Calculated properties

In2AlN3 (space group P-3m1), -0.8% biaxial strain in the (0001) plane by SCAN → E(ε) − E(0) 2.893 meV per atom, half-trace of the in-plane stress tensor (compression negative) -4.350 GPa
tetragonal MgCu2HfTe4 (space group I-42m, no. 121), -1% biaxial strain in the (001) plane by r2SCAN meta-GGA → mean atomic volume 29.7 A^3/atom
trigonal In2GaN3 (space group P-3m1, no. 164), +0.75% uniaxial strain along [0001] by r2SCAN meta-GGA → lattice parameter a 3.191 Å, c-axis length 7.915 Å, D_calc 8.121 g/cm^3, ⟨dNN⟩ 2.243 Å, minimum first-shell coordination distance d_min of N 2.184 Å, longest N bond length in the first coordination shell 2.318 Å
NbRh2Hg (space group I4/mmm), -1% biaxial strain in the (001) plane by r2SCAN meta-GGA → lattice parameter a 4.104 Å, c-axis length 7.507 Å, D_calc 13.11 g/cm^3, ⟨dNN⟩ 2.781 Å, minimum first-shell coordination distance d_min of Nb 2.781 Å, longest Nb bond length in the first coordination shell 2.902 Å
wurtzite indium(III) phosphide, -1.6% uniaxial strain along [11-20] by GGA-PBEsol → frequency of the lowest Γ-point optical mode (negative values denote imaginary frequencies) 49.30 cm-1
tetragonal LaMnAs (space group P4/nmm, no. 129) by HSE06+D3(BJ) (remark: doubtful; without LO-TO splitting) → ω_max(Γ) 217 cm-1
PdP2O6 (space group Pmna) by HSE06 hybrid DFT → mean atomic volume 14.2 A^3/atom; vs experiment: volume 13.41 Å³/atom (diffraction)
tetragonal CaAg2S4 (space group I4_1/a, no. 88) by HSE06 hybrid DFT → calculated energy band gap 0.33 eV